Computed values

Fe5Rh4Co (P4/m, tetragonal) / PBEsol / largest spin moment on one atom: 3.180 μB
CdCl2-type cobalt(II) chloride (R-3m, rhombohedral) / rev-vdW-DF2 / largest spin moment on one atom: 2.481 μB [experiment: ordered moment 3.1 μB (rhombohedral, for Co, neutron diffraction)]
Fe3Sn (0001) (P6_3/mmc, hexagonal), t_film = 6.4 Å / r2SCAN / largest spin moment on one atom: 2.755 μB
In2CS (R3m, rhombohedral), titanium on the indium site (4-fold site), substitution level 1/14 / PBEsol / largest spin moment on one atom: 0.675 μB
ilmenite TiFeO3 (R-3), (0001) surface, 9.2 Å film / r2SCAN / largest spin moment on one atom: 3.494 μB
SnGe3 (P-3m1, trigonal), indium on the germanium site (site 2 of 3), substitution level 1/24 / HSE06 / largest spin moment on one atom: 0.050 μB
SiO2 (silicon dioxide) (P6_322, hexagonal), silver on the silicon site, substitution level 1/12 / r2SCAN (remark: doubtful: the cell's symmetry or starting geometry may have kept it from a lower structure) / largest spin moment on one atom: 0.863 μB
CuZnO2, (110) film, about 8 Å thick ({110} on the underlying tetragonal axes), with Ge for the outermost Cu / HSE03 / largest spin moment on one atom: 0.705 μB
MnSb2F12 (P-1, triclinic) / r²SCAN+rVV10 / largest spin moment on one atom: 4.247 μB
Li4Mn3FeAs4O16 (Pm, monoclinic) / PBE (remark: not the ground state) / largest spin moment on one atom: 4.129 μB / energy of mixing from LiMnAsO4 and LiFeAsO4 in the Pnma structure: 1.283 meV/atom
MnZnTe2 (R3m, rhombohedral) / HSEsol (remark: not the ground state) / largest spin moment on one atom: 4.468 μB
CuCrS2 (copper chromium disulfide) (R3m, rhombohedral) / HSE06 / largest spin moment on one atom: 3.113 μB [experiment: ordered moment 2.37 μB (for Cr, by neutron diffraction)]